Simulation summary

When the (110) surface plane of Sr16Bi8Sc7RhO48 (P-1, No. 2) is calculated with DFT-r2SCAN (remark: may be polar), the surface energy is 1.2 J/m2.
We ran DFT-r2SCAN on a neutral S vacancy in Y4AuS2 (Cmcm) and found that its change of the net moment by a vacancy is 0.00 μB.
When Sr7Ag24CuF48 (Pm, No. 6) is calculated with DFT-r2SCAN, the theoretical band gap is 0.0 eV.
We ran DFT-HSE06 on copper(I) gallium oxide (Pna21, No. 33) (no spin) and found that its theoretical least direct gap is 1.19 eV and its density is 5.72 g/cm³. In experiments on CuGaO2 (R-3m), the density is 6.034 g/cm³ (X-ray). In experiments on CuGaO2 (Pna21), the optical gap is 1.47 eV (at an unstated temperature, by diffuse reflectance, on a powder).
We ran DFT-r2SCAN on Ti4Ir2B3C2 (P-3m1, No. 164) (no spin) and found that its density is 9.03 g/cm³, its cohesive energy is 6.89 eV/atom and its states at Fermi level is 0.385 per eV per atom.
When the (100) surface plane of Ga5As4 (I-4m2, No. 119) is calculated with r2SCAN+rVV10, the work function is 4.8 eV.
We ran DFT-r2SCAN on Zr36Cd18N19 (Amm2, No. 38) and found that its volume is 17 Å³/atom.
When ZrTe3 (P-3m1) is calculated with r2SCAN+rVV10, the volume is 32 Å³/atom. As measured, ZrTe3 (P21/m) has a volume of 28.95 Å³/atom (293 K, diffraction).
When RbNbSe2 (P63/mmc) is calculated with DFT-HSE06, the theoretical band gap is 1.2 eV.
When KY3In2Se6 (C2/m, No. 12) is calculated with DFT-r2SCAN, the density is 4.86 g/cm³, the energy above competing phases is 22 meV/atom and the cohesive energy is 4.46 eV/atom.
When Cs2SnTe3 (Cmce, No. 64) is calculated with r2SCAN+rVV10, the density is 4.99 g/cm³, the energy above competing phases is 7 meV/atom and the cohesive energy is 2.96 eV/atom.
When Hg2TeSe (R3m, No. 160) is calculated with r2SCAN+rVV10, the formation energy is -0.2 eV/atom.
We ran DFT-r2SCAN on Y2Nb2O7 (I41md) and found that its volume is 12 Å³/atom.
We ran DFT-r2SCAN on the (101) surface plane of Zn2AlPN4 (I-4, No. 82) (remark: may be polar) and found that its surface energy is 2.5 J/m2.
When Sc4Ru7As6 (Im-3m) is calculated with DFT-r2SCAN, the density is 8.36 g/cm³, the energy above competing phases is -31 meV/atom, the cohesive energy is 5.41 eV/atom and the states at Fermi level is 0.55 per eV per atom.
We ran DFT-r2SCAN on GdBeBO4 (P1) and found that its bulk modulus is 179 GPa.